First-principles data

Crystal; Symmetry; measured; Method; Remark; Magnetization M [μB per atom]
OsTh3C3; #123; -; r²SCAN; -; 0.0
Sc2GeTe; R-3m; -; r²SCAN; -; 0.0
B2 BiIn; -; -; r²SCAN; -; 0.0
Sr3Rh4Pb13; Pm-3n; -; r²SCAN; -; 0.0
Mg2HgZnS4; I-42m; -; r2SCAN+rVV10; -; 0.0
Ta3Nb2B6; Amm2; -; r²SCAN; -; 0.0
SiB3; #74; -; r²SCAN; -; 0.0
Mn2Lu2O7; #227; saturation moment per atom 0.4727 μB (powder, 5 K, magnetization versus field); r2SCAN+U; -; 0.5
ScMgCo4B4; P4/mmm; -; r²SCAN; -; 0.0
FeMoSi; #62; -; r²SCAN; -; 0.0
Os4Lu3Si13; #223; -; r²SCAN; -; 0.0
Zr3Li5S8; #166; -; r²SCAN; -; 0.0
Ti2CoO5; #63; -; HSE; -; 0.0
Pt5InSi; P4/mmm; -; r²SCAN; -; 0.0
pyrite-type MgTe2; -; -; r²SCAN; -; 0.0
Mn6Co6Ga3Ge; R3m; -; r²SCAN; -; 0.8
Ti2Fe4Al3; R-3m; -; GGA-PBEsol; the magnetic order is undecided; 0.4
V2NbO6; #38; -; r2SCAN+U; -; 0.3
MnZn4Se5; #8; -; r²SCAN; -; 0.0
Ba2ZnSi2O7; C2/c; -; r²SCAN; -; 0.0
Ga3RuPm2; #194; -; r²SCAN; 4f moments left out; 0.0
Ni2O(SO4); C2/m; -; r2SCAN+U; -; 0.0
ordered Mg0.5Hg0.5Te; #122; -; r2SCAN+rVV10; -; 0.0
IrNaF6; #148; -; r²SCAN; the magnetic order is undecided; 0.0